{"compound": "S1 Sn1", "system": "two-dimensional structure", "method": "DFT (r2SCAN)", "IP [eV]": 4.8}
{"compound": "Cu1 Ga6 Ir1", "space_group": "P6̄m2, #187", "system": "under 4 GPa", "method": "DFT (PBEsol)", "density of states N(E) averaged over approximately EF ± 0.2 eV [states/eV per atom]": 0.385}
{"compound": "Se10 Sn4 Zr1", "space_group": "P3̄m1, #164", "method": "PBE+D3(BJ)", "formation energy [eV per atom]": -0.6}
{"compound": "alpha-W", "method": "LAK", "second-order elastic constant C44 [GPa]": 138.8, "Poisson's ratio from the Hill-averaged bulk and shear moduli": 0.288, "polycrystalline longitudinal elastic wave velocity vl [km s⁻¹]": 5.183, "S-wave velocity of the polycrystalline material [km s⁻¹]": 2.827, "elastic Debye temperature θD [K]": 371.2, "lab value": "C44 = 151 GPa (bcc, single crystal, 298 K), Poisson's ratio = 0.284 (bcc), longitudinal speed of sound = 5180 m/s (298 K, annealed), transverse speed of sound = 2.86 km/s (298 K), Debye temperature = 400 K (compiled low-temperature limit)"}
{"compound": "Mg1 Mn4 O8", "space_group": "R3̄m, #166", "method": "DFT (PBEsol)", "density of states N(E) averaged over approximately EF ± 0.4 eV [states/eV per atom]": 0.382, "electron spin polarization in an energy window around EF [%]": -91.77, "max. atomic spin moment ms [μB]": 2.147}
{"compound": "Ag1 F1 S1 Sr1", "space_group": "P4/nmm, #129", "system": "under uniaxial strain of -3.6% in the [001] direction", "method": "PBEsol+D3(BJ)", "strain energy per atom [meV atom⁻¹]": 3.990, "longitudinal stress in uniaxial tension (+) or compression (−) [GPa]": -1.987}
{"compound": "Zr2TiN3", "space_group": "C2/m", "system": "-1.6% uniaxial strain along [010]", "method": "DFT (PBE)", "density of states N(E) averaged over approximately EF ± 0.4 eV [states/eV per atom]": 0.370, "strain energy per atom [meV atom⁻¹]": 3.358, "longitudinal stress in uniaxial tension (+) or compression (−) [GPa]": -5.915}
{"compound": "Cd1 Hg1 S3 Zn1", "space_group": "P3m1, #156", "method": "DFT (PBE)", "second-order elastic constant C13 [GPa]": 38.33, "second-order elastic constant C33 [GPa]": 102.4, "second-order elastic constant C44 [GPa]": 17.40, "Poisson's ratio from the Hill-averaged bulk and shear moduli": 0.344, "polycrystalline longitudinal elastic wave velocity vl [km s⁻¹]": 3.902, "S-wave velocity of the polycrystalline material [km s⁻¹]": 1.903}
{"compound": "Mo1 S3 Se1 W1", "space_group": "P3m1, #156", "method": "PET-OMat-S+D3(BJ) (machine-learned potential)", "average volume per atom [Å^3/atom]": 18}
{"compound": "beta-GaAlO3", "space_group": "C2/m", "system": "+2.4% biaxial strain in the (010) plane", "method": "GLLB-SC", "reciprocal of the direction-averaged inverse hole effective mass [m_0]": 5.980}
{"compound": "alpha-Ga2O3", "space_group": "R-3c", "method": "PBE0@PBE", "calculated energy gap [eV]": 4.7, "lab value": "band gap = 5.1 eV (α, corundum)"}
{"compound": "Cd1 Pb1 S1 Se1", "space_group": "Pmm2, #25", "method": "DFT-LDA", "remark": "without LO-TO splitting", "top zone-centre optical mode [cm-1]": 244}